First-principles data

Crystal; Symmetry; Case; Method; Mean atomic volume [Å³ per atom]; measured
Pb₂Sn₃HgTe₆; C2/m, no. 12; -2.4% uniaxial strain along [010]; r²SCAN; 32.3; -
cinnabar (mercury sulfide); -; -; r²SCAN+D3(BJ); 24.1; volume = 23.55 Å³/atom (diffraction)
MoGa₁₂; Im3̄, no. 204; -; BEEF-vdW; 17.7; -
PtAuSn₆; R3̄, no. 148; -; r²SCAN; 25.0; -
Ti₃Ru₂Fe; P4/mmm, no. 123; at 12 GPa; MACE-MPA-0 (machine-learned potential); 13.4; -
Hg₆Cu; R3̄m, no. 166; -; PET-MAD-S 1.6 (machine-learned potential); 23.1; -
ZrGa; Cmcm, no. 63; -; HISS; 19.1; ZrGa (I41/amd): volume = 19.20 Å³/atom (diffraction)
Ta₃W₃Ti₂; Immm, no. 71; at 12 GPa; EAM (force field); 16.1; -
Co₄PtPd₃; R3m, no. 160; -; r²SCAN; 13.1; -
MgAl₂SiO₆; R3, no. 146; -; r²SCAN; 8.6; -
Cd2Hg2SSe3; R3m; -; GGA-PBEsol; 27.7; -
FeVP2O8F2; P-1; -; GAM; 12.2; -